DFT results

cubic Cs2PtF6 [#225], Cu-for-Pt substitution, 1 out of 4 by r²SCAN (remark: doubtful: the moment doesn't fit the electron count, so bands are partly filled on this k-mesh) → computed widest gap near the Fermi level 1.732 eV, computed gap between filled and empty levels 0.000 eV
monoclinic AuGa5Te8 [#5], neutral Ga vacancy (site 4 of 4), calculated in a cell of 56 atoms by HSE → computed widest gap near the Fermi level 0.439 eV, computed gap between filled and empty levels 0.000 eV
monoclinic MgHg3ZnTe5 [#8] by HISS → computed widest gap near the Fermi level 0.851 eV, computed gap between filled and empty levels 0.851 eV
Mg2HfSnO6 [R3], neutral Mg vacancy (site 2 of 2), 40-atom cell by r2SCAN+D3(BJ)-ATM → computed widest gap near the Fermi level 4.259 eV, computed gap between filled and empty levels 0.239 eV
orthorhombic Sr4RuGaO8 [#65], neutral interstitial Sr, calculated in a cell of 28 atoms by HSE (remark: not the ground state; doubtful) → computed widest gap near the Fermi level 1.808 eV
BaCu2O4 [I41/a] by r²SCAN → computed widest gap near the Fermi level 0.949 eV, computed gap between filled and empty levels 0.949 eV
scheelite-type ScVO4 [I41/a], Cd substituting for V, 1 in 4 by HSE (remark: doubtful: a hybrid seldom loses a moment, so this one has probably kept a false state from its start) → computed widest gap near the Fermi level 2.578 eV, computed gap between filled and empty levels 0.000 eV, net spin moment of the cell 0.000 μB, largest spin moment on one atom 0.000 μB; vs experimental value: undoped ScVO4 (I41/amd): optical gap = 3.49 eV (77 K, lowest band of the luminescence excitation spectrum)
perovskite YGaO3 [Pnma] by LAK → computed widest gap near the Fermi level 5.083 eV, computed gap between filled and empty levels 5.083 eV
monoclinic CaGa4O7 [#15], Ge-for-O substitution (site 1 of 4), 1 out of 14 by LC-ωPBE (remark: doubtful) → computed widest gap near the Fermi level 7.083 eV
Sn4GeS5Se5, neutral S vacancy (site 2 of 5) in a sheet, calculated in a cell of 30 atoms by HSEsol → computed widest gap near the Fermi level 1.509 eV, computed gap between filled and empty levels 1.509 eV
monoclinic CdZnSSe [#6], neutral Se vacancy (site 2 of 4), calculated in a cell of 32 atoms by GGA-PBEsol → computed widest gap near the Fermi level 1.085 eV, computed gap between filled and empty levels 1.085 eV; vs experimental value: Cd0.5Zn0.5S0.5Se0.5 (wurtzite, P63mc): band gap = 2.43 eV (film, 300 K, optical transmission)
scheelite-type BaWO4 [I41/a], Ce substituting for Ba, 1 in 4 by PBEsol+U (remark: doubtful: the moment doesn't fit the electron count, so bands are partly filled on this k-mesh) → computed widest gap near the Fermi level 3.089 eV, computed gap between filled and empty levels 0.000 eV
triclinic ZnAl2SeTe3 [#1] by optB88-vdW → computed widest gap near the Fermi level 1.756 eV, computed gap between filled and empty levels 1.756 eV
chalcopyrite CuAlS2, Cr-for-Cu substitution, 1 out of 10 by DD-RSH-CAM → computed widest gap near the Fermi level 2.790 eV, computed gap between filled and empty levels 2.790 eV, net spin moment of the cell 5 μB, largest spin moment on one atom 4.129 μB; vs experimental value: undoped CuAlS2 (I-42d): band gap = 3.5 eV (optical absorption and thermoreflectance)
tetragonal Ba2HFBr2 [#115] by AM05 → computed widest gap near the Fermi level 4.104 eV, computed gap between filled and empty levels 4.104 eV
orthorhombic Ga3AlN4 [#25], O-for-N substitution (next to 1 Al and 3 Ga), 1 out of 16 by HSE → computed widest gap near the Fermi level 3.138 eV, computed gap between filled and empty levels 0.000 eV; vs experimental value: Al0.25Ga0.75N (alloy, amorphous): optical gap = 4.1 eV (film, from transmission cutoff near 300 nm, UV-visible transmission)